Simulation summary

Formula & Symmetry & System & experiment & Method & Remark & Result \\
\hline
Sr$_{3}$HfTiO$_{7}$ & I4mm & (110) plane strained biaxially by -1% & - & PET-OMAD-S (machine-learned potential) & - & E(ε) − E(0) 2.366 meV atom⁻¹; mean in-plane normal stress in the tension-positive convention -2.836 GPa \\
ReMo$_{3}$S$_{8}$ & P$\bar{6}$m2 & - & - & GFN1-xTB (tight binding) & doubtful: it relaxed to a cell whose proportions differ from the given one's by over 8% & bulk modulus B$_{0}$ 53 GPa \\
In$_{3}$GaSe$_{3}$S & - & freestanding sheet, isotropic in-plane strain of -2.4% & - & r2SCAN & doubtful & electron affinity 3.72 eV \\
Ge$_{13}$C$_{3}$ & Cm & - & - & PBE & - & crystal density 5.268 g/cc; mean nearest-neighbour (NN) spacing 2.231 Å; a-axis lattice constant 24.96 Å; b-axis lattice constant 3.773 Å; c 6.589 Å; conventional-cell β 95.12 degrees \\
low quartz (SiO$_{2}$) & - & (0001) plane strained biaxially by +1% & unstrained SiO2 (P3121): volume 12.58 Å³/atom (diffraction) & PBE & - & volume per atom 13.7 Å³/atom \\
SbNbF8 & C2/m & - & - & PBE & doubtful: it includes the strain energy of another functional's geometry & E$_{f}$ -2.58 eV atom⁻¹ \\
WC-type MoN & - & - & MoN (phase not stated): formation enthalpy -70 kJ/mol & PBE & - & E$_{f}$ -0.33 eV atom⁻¹ \\
LiI & Fm$\bar{3}$m & - & band gap 6.1 eV (NaCl structure) & HSE06@PBE & - & computed energy band gap 5.29 eV \\
KNbH$_{3}$ & Pm$\bar{3}$m & (111) plane strained biaxially by +2% & - & r2SCAN & - & lowest zone-center optical phonon frequency (negative if imaginary) 171.4 cm^-1 \\
rock salt SrS & Fm$\bar{3}$m & +3% axial strain along [001] at fixed cross-section & unstrained SrS (NaCl structure, Fm-3m): smallest direct gap 4.83 eV (2 K, at X) & HSE03 & - & computed lowest direct bandgap 3.773 eV \\
B1 CdO & - & uniaxial [110] strain of +0.8% & unstrained CdO (Fm-3m): volume 12.94 Å³/atom (diffraction) & PET-OMat-S (machine-learned potential) & - & volume per atom 13.7 Å³/atom \\
In$_{6}$P$_{4}$SbAs & C2 & shear strain of +1.8% between the [100] and [010] directions & - & PBE & - & E(ε) − E(0) 0.914 meV atom⁻¹; shear stress τ 0.608 GPa \\
Cs$_{2}$InBiBrCl$_{5}$ & I4mm & uniaxial [001] strain of -0.75% & - & PET-OMat-S (machine-learned potential) & - & volume per atom 39.2 Å³/atom \\
Ti2InC & P63/mmc & - & - & TPSS & - & DOS within ~0.2 eV of E$_{F}$ 0.302 states/eV per atom \\
HfNbCo$_{2}$Si$_{2}$ & Pmc2$_{1}$ & - & - & TPSS & - & DOS within ~0.4 eV of E$_{F}$ 0.609 states/eV per atom \\
InGa5P3As3 & Cm & - & - & LDA & - & computed lowest direct bandgap 0.578 eV \\
Y2PdO4 & I4/mmm & - & - & PBEsol & - & volume per atom 12.7 Å³/atom \\
CoPtCuNi & P4mm & with the lattice vectors of CoPtPdNi & - & PBE & - & mean nearest-neighbour (NN) spacing 2.620 Å; average Cu-site bond length (12 nearest neighbors) 2.639 Å \\
corundum V2O3 & R-3c & - & - & PBEsol+U & - & net magnetic moment μ 0.80 μB/atom \\
Na$_{2}$SeO$_{3}$ & P321 & - & - & LDA & - & CBM effective mass 1.15 mₑ \\
HfZrO4 & P-4m2 & +1.5% shear strain between [001] and [110] & - & MACE-MPA-0+D3(BJ) (machine-learned potential) & without LO-TO splitting & highest Γ-point phonon frequency 642 cm^-1 \\
cubic CsHgCl$_{3}$ & Pm$\bar{3}$m & - & - & PBEsol+D3 & - & computed energy band gap 0.00 eV \\
In$_{4}$GaAs$_{2}$Sb$_{3}$ & Cm & - & - & PBE+D3(BJ) & - & E$_{f}$ -0.11 eV atom⁻¹ \\
AgAuS & Cmcm & (001) plane strained biaxially by -0.75% & - & PBEsol & - & volume per atom 19.8 Å³/atom \\
YSc$_{4}$In$_{2}$N$_{7}$ & R3m & (11$\bar{2}$0) plane strained biaxially by -3% & - & PBEsol & - & computed lowest direct bandgap 1.229 eV \\
β-quartz GeO$_{2}$ & - & - & - & PBEsol & - & energy relative to the P63/mmc phase -79.17 meV atom⁻¹ \\
Zn$_{4}$HfSiO$_{8}$ & I$\bar{4}$ & - & - & PBEsol & - & lowest zone-center optical phonon frequency (negative if imaginary) 78.53 cm^-1 \\
Ge$_{2}$ZrTiO$_{6}$ & Fm$\bar{3}$m & - & - & LDA & - & computed energy band gap 1.72 eV \\
CrSe$_{2}$ & P$\bar{3}$m1 & (0001) plane strained biaxially by +3% & unstrained CrSe2 (octahedral coordination, P-3m1): a = 3.399, c = 5.915 Å & rev-vdW-DF2 & - & a-axis lattice constant 3.591 Å; c 5.503 Å; crystal density 5.673 g/cc; mean nearest-neighbour (NN) spacing 2.500 Å; shortest center-to-vertex distance in the Se coordination polyhedron 2.500 Å; longest Se bond length in the first coordination shell 2.500 Å \\
ZrNbTi$_{2}$Ge$_{2}$Si$_{6}$ & C2 & - & - & LDA & doubtful: it includes the strain energy of another functional's geometry & E$_{f}$ -0.60 eV atom⁻¹ \\
InBAl$_{2}$N$_{4}$ & P$\bar{4}$2m & - & - & RPBE & - & volume per atom 10.6 Å³/atom \\
Ba2SrTi3O9 & Pm & - & - & rigid-ion Morse (force field) & doubtful & bulk modulus B$_{0}$ 164 GPa \\